Calculated properties

tetragonal LaC2 in I4/mmm | r2SCAN+D3 | formation energy from the elements -0.32 eV atom⁻¹ [experiment: formation enthalpy -17 kcal/mol (298 K)]
Sn₃Zr₅ in P6₃/mcm, #193 | vdW-DF2 | formation energy from the elements -0.33 eV atom⁻¹ [experiment: formation enthalpy -570 kJ/mol]
HfAu2 in I4/mmm | optB86b-vdW | formation energy from the elements -0.60 eV atom⁻¹
LiClO₄ in Pnma, #62 | vdW-DF-cx | formation energy from the elements -0.64 eV atom⁻¹ [experiment: formation enthalpy -381 kJ/mol (298.15 K, evaluated thermochemical table)]
rhombohedral TiF₃ | revPBE | formation energy from the elements -3.24 eV atom⁻¹ [experiment: formation enthalpy -1412.1 kJ/mol (298 K)]
C40 CrSi₂ in P6₂22, #180 | PET-OMATPES (a learned potential that was trained on r2SCAN), at its own relaxed structure and not DFT's | formation energy from the elements -0.31 eV atom⁻¹ [experiment: formation enthalpy -80 kJ/mol (298 K)]
SrSeO4 in P21/c | revTPSS | formation energy from the elements -1.69 eV atom⁻¹ [experiment: formation enthalpy -1143 kJ/mol (298 K)]
Sn₄As₃ in R3̄m, #166 | B3LYP | formation energy from the elements 0.07 eV atom⁻¹
Ni₃Ce₇ in P6₃mc, #186 | vdW-DF3-opt2 | formation energy from the elements -0.15 eV atom⁻¹
B2 RuZr in Pm3̄m, #221 | BLYP | formation energy from the elements -0.71 eV atom⁻¹ [experiment: formation enthalpy -137 kJ/mol (calorimetry)]
M'-type TaYO₄ | vdW-DF-cx | formation energy from the elements -3.40 eV atom⁻¹ [experiment: formation enthalpy -2067 kJ/mol (M' monoclinic, powder, 298 K, oxide melt solution calorimetry with literature oxide enthalpies)]
LiZnP in F-43m | BLYP | formation energy from the elements -0.64 eV atom⁻¹
antiperovskite Ni₃MgC | optB86b-vdW | formation energy from the elements -0.15 eV atom⁻¹
ZnLi₂Ge in F4̄3m, #216 | RPBE | formation energy from the elements -0.31 eV atom⁻¹
H₃PO₄ in P2₁/c, #14 | MACE-MPA-0 (a learned potential that was trained on PBE), at its own relaxed structure and not DFT's | formation energy from the elements -1.49 eV atom⁻¹ [experiment: formation enthalpy -1279 kJ/mol, or -1.657 eV/atom (single crystal, 298.15 K, relative to white phosphorus)]
claudetite (As2O3) in P21/c | B3LYP (remark: it relaxed far from the starting structure) | formation energy from the elements -1.25 eV atom⁻¹ [experiment: formation enthalpy -1.357 eV/atom (claudetite (monoclinic))]
Pt₂Ce in Fd3̄m, #227 | rev-vdW-DF2 | formation energy from the elements -1.00 eV atom⁻¹
PbBi2S4 in Pnma | optB88-vdW | formation energy from the elements -0.50 eV atom⁻¹
chalcopyrite FeAgSe₂ | revTPSS | formation energy from the elements -0.05 eV atom⁻¹
Heusler Pd2ZrAl in Fm-3m | BLYP | formation energy from the elements -0.81 eV atom⁻¹
gamma'-MoC | PBE0 | formation energy from the elements 0.14 eV atom⁻¹ [experiment: MoC (phase not stated): formation enthalpy -2 kcal/mol, or -0.0434 eV/atom (298 K)]
In₂MgS₄ in Imma, #74 | PBE0 | formation energy from the elements -0.97 eV atom⁻¹
monazite SmPO₄ | LDA | formation energy from the elements -3.36 eV atom⁻¹ [experiment: formation enthalpy -1966 kJ/mol (monazite, powder, 298.15 K, high temperature drop solution calorimetry)]
CeB₄ in P4/mbm, #127 | LDA | formation energy from the elements -0.62 eV atom⁻¹